r2SCAN+U predicts that Cu₃Mo₂O₉ (Pnma) has a largest atomic moment of 0.73 μB, a magnetisation of 0.00 T and a lead of parallel spins over the best other order of -10 meV per magnetic atom. When it is measured, the ordered moment is 0.74 μB (for Cu, the largest of the copper sites' moments, at 1.6 K, by neutron diffraction, on a powder).
DFT-r2SCAN predicts that NbW₄ (C2/m) has a volume of 16.2 Å³/atom.
DFT-r2SCAN gives CeSiO(130) (Cmcm) a surface energy of 0.62 J/m2.
DFT-r2SCAN gives TiRh5 (Cmmm) an elongation of the equilibrium shape of 1.01, a flatness of the equilibrium shape of 1.1, a mean surface energy of the equilibrium shape of 2.373 J/m², a formation energy of a 5 nm particle of -0.175 eV per atom and a sphericity of the equilibrium shape of 0.94.
DFT-r2SCAN predicts that Ba₅Pd₃(131̄) (C2/m) has a surface energy of 0.38 J/m2.
the study of a defect (r2SCAN, against HSE06's band edges) predicts that interstitial Te in Ca3MgO4 (Cmmm) has a defect's formation energy in mid-gap, under the growth that favours it of 5.80 eV and an interstitial's formation energy in mid-gap, from its element of 5.80 eV.
DFT-HSE06 gives Sc₂GeP (Cmcm) a theoretical band gap of 0.00 eV.
DFT-r2SCAN predicts that TiGe(210) (Pnma) has a surface energy of 1.13 J/m2.
DFT-r2SCAN predicts that the (10-14) surface of Co3Ru4 (R-3m) has a surface energy of 2.61 J/m2.
DFT-r2SCAN gives CaGa₁₀O₁₆ (R3m) a shear modulus of 61 GPa and a Young's modulus of 164 GPa.
the study of a defect (r2SCAN+rVV10, against HSE06's band edges) predicts that Si on Te's site in Zn5Te4Se (P3m1) has a defect's formation energy in mid-gap, under the growth that favours it of 2.00 eV.
an independent-particle absorption spectrum (r2SCAN+rVV10, shifted to HSE06's gap) predicts that Ba₂CdTe₃ (Pnma) (gap: HSE06, wavelength: 589, thickness: 500) has a theoretical height of the onset of absorption above the band gap of 0.21 eV, a refractive index at 589 nm of 2.83 and a birefringence at 589 nm of 0.009.
r2SCAN+U predicts that NiMnP₂O₇ (C2) has a bulk modulus of 137 GPa.
DFT-HSE06 gives Cu₁₆Cd₈Sn₇MoTe₃₂ (I4̄2m) a theoretical band gap of 0.83 eV.
DFT-r2SCAN gives Yb₃AlO (Pm3̄m) a density of 8.85 g/cm³, an energy above competing phases of -48 meV/atom, a cohesive energy of 3.99 eV/atom and a states at Fermi level of 1.59 per eV per atom.
the study of a defect (r2SCAN+rVV10, against HSE06's band edges) predicts that interstitial O in In7Te10 (R32) has a defect's formation energy in mid-gap, under the growth that favours it of 1.14 eV and an interstitial's formation energy in mid-gap, from its element of -1.61 eV.